Simulation summary

Compound	Space group	System	Method	Cell volume per atom [Å³/atom]	lab value
TiPtNiZn	I$\bar{4}$m2	under uniaxial strain of -2.25% in the [100] direction	LDA	13.0	-
ZnTiF6	Fm-3m	+1.5% biaxial strain in the (001) plane	PBEsol	15.0	-
Mg$_4$Zn$_3$HgAs$_4$	P1	-	HSE06	21.4	-
MgSc$_2$SnO$_6$	R3	pressurized to 8 GPa	rigid-ion Morse (force field)	11.1	-
AuBC$_4$N$_4$	P$\bar{4}$3m	-	PET-OMAD-S (machine-learned potential)	18.2	-
AlRhF$_6$	R$\bar{3}$	-	r2SCAN	11.1	-
BeCuSn2As4	I-42m	-	PBEsol	22.7	-
KNaTeBr6	P312	-	PET-OMat-S (machine-learned potential)	39.0	-
PdIn	P63/mmc	-	PET-OMAD-S (machine-learned potential)	19.9	-
MgTiRuIr	F$\bar{4}$3m	under biaxial strain of -1% in the (111) plane	r2SCAN	14.4	-
MgYIr$_4$	F$\bar{4}$3m	-	r²SCAN+rVV10	17.0	-
Li$_2$AgAuZrS$_4$	I222	-	LDA	20.5	-
MnAu$_5$	P$\bar{6}$2m	-	MACE-MPA-0 (machine-learned potential)	17.8	-
baddeleyite-type NbNO	P2$_1$/c	under biaxial strain of +1% in the (010) plane	PET-OMat-S+D3(BJ) (machine-learned potential)	11.0	unstrained NbNO (P21/c): volume = 10.65 Å³/atom (diffraction)
ZrTa$_3$Al$_2$	Fmm2	-	HSE06	17.8	-
Zr$_2$TiNbN$_4$	P3m1	-	r2SCAN	11.1	-